First-principles data

Compound	Symmetry	Case	Theory	Remark	Result	expt.
Cu3N	Pm-3m	-1.2% uniaxial strain along [001]	PET-MAD-S 1.6 (machine-learned potential)	without LO-TO splitting	top zone-centre optical mode 728 cm⁻¹	Cu3N (cubic anti-ReO3, Pm-3m): highest zone-centre phonon 629.1 cm⁻¹ (film, FTIR reflectivity and transmissivity)
HfTiCN	P4/mmm	-	MS2	-	formation energy from the elements -1.43 eV/atom	-
CdZnSiTe4	Ama2	-	GGA-PBE	doubtful: it includes the strain energy of another functional's geometry	formation energy from the elements -0.25 eV/atom	-
TiO2(B)	C2/m	-0.75% biaxial strain in the (100) plane	GGA-PBEsol	-	calculated energy gap 2.84 eV	TiO2 (TiO2 (B), C2/m): band gap 3.0 eV (n-type)
GaAlNP	R3m	at 10 GPa	r²SCAN+D4	-	calculated energy gap 0.00 eV	-
ZrSi2N4	Pm	ε_[010] = -1.2%, uniaxial	r²SCAN	doubtful: the k-points may have missed a band edge, or a crossing of bands	effective mass of electrons 1.09 m_e	-
zincblende hafnium carbide	-	at a pressure of 4 GPa	rev-vdW-DF2	-	volume 15.4 Å³ per atom	-
HfMo2ReS8	P3m1	-3% uniaxial strain along [0001]	PBE+D3(BJ)	-	lattice parameter a 3.261 Å; unit cell dimension c 23.07 Å; crystallographic density D_x 6.355 g/cm³; average nearest-neighbor distance 2.430 Å; distance from sulfur to the closest atom in its first coordination shell 2.385 Å; maximum distance from S to its first-shell neighbors 2.501 Å	-
Nb2O5 (niobium pentoxide)	P2/m	ε_[010] = -3%, uniaxial	r²SCAN	-	volume 13.5 Å³ per atom	unstrained Nb2O5 (C2/c): volume 11.91 Å³/atom (diffraction)
Sr3Ni2O5	Immm	+2.4% (100) biaxial strain	rigid-ion Morse (force field)	doubtful: it relaxed to a cell whose proportions differ from the given one's by over 8%	E(ε) − E(0) 14.15 meV/atom; avg. in-plane stress (+ = tension) 6.142 GPa	-
Pb2TiSnO6	P4mm	-	LDA	doubtful: it relaxed to a cell whose proportions differ from the given one's by over 8%	volume 12.7 Å³ per atom	-
ordered Zr0.5Ti0.5GeSi	F222	-1.5% (001) biaxial strain	PET-OMat-S (machine-learned potential)	-	E(ε) − E(0) 5.668 meV/atom; avg. in-plane stress (+ = tension) -3.765 GPa	-